Computed values

[HSE06@PBE] zinc blende SiGe, (110) surface, 9.8 Å film, hydrogen-capped: calculated band-gap energy = 1.7 eV; vs lab value: Si0.5Ge0.5 (alloy, amorphous): optical gap = 1.45 eV (film, hydrogenated a-Si,Ge:H, about 50 at.% Ge, glow discharge, Tauc plot)
[HSEsol] scheelite-type NaO4I in I41/a, (001) surface, 11.4 Å film: CBM depth below vacuum = 5.6 eV
[PBEsol] Ti3N2O3 in Cmcm, neutral Li interstitial, 48-atom cell: largest atomic shift in the host crystal = 0.155 Å
[PBE] aluminum phosphide, (110)-oriented slab, about 12 Å thick, with Sb for the outermost P: DOS near E_F (about ±0.2 eV) = 0.071 states/eV per atom
[PBEsol+U] CdZnSnO4 in Imma (remark: doubtful: the gap is so narrow that the bands may be inverted): average electron effective mass = 0.15 m₀
[r²SCAN] CoNiSi2 in Pmn21, (010) surface, 15.4 Å film (remark: doubtful: it includes the strain energy of another functional's geometry): surface energy σ = 2.9 J m⁻²
[PBEsol] VTiTe4, substitutional antimony on the tellurium site (Sb_Te) (next to 1 Ti and 2 V) in a sheet, 1 in 24: DOS near E_F (about ±0.4 eV) = 0.665 states/eV per atom, spin polarisation near the Fermi level = 23.13 %, largest on-site spin moment = 1.202 μ_B
[PBE] TiHfSi4 in F222: volume per atom = 15 Å3/atom
[PBEsol] wolframite-type scandium tantalate, substitutional calcium on the scandium site (CaSc), 1 in 4: calculated largest spacing between adjacent energy levels near the Fermi level = 4.079 eV, calculated energy gap between occupied and unoccupied states = 0.000 eV
[WC] Co6ZrSi2Ge4 in P-6m2: formation energy per atom = -0.5 eV/atom
[MACE-MPA-0 (machine-learned potential)] Zr2Hf2N3 in R3m, substitutional oxygen on the nitrogen site (ON) (next to 6 Hf), 1 in 12: substitution energy E_sub = -1.4 eV
[AM05] orthorhombic MgSiN2 in Pna21, (100) surface, 5.3 Å film: calculated direct band gap = 2.591 eV; vs lab value: MgSiN2 (Pna21): smallest direct gap = 6.35 eV (film, optical transmittance)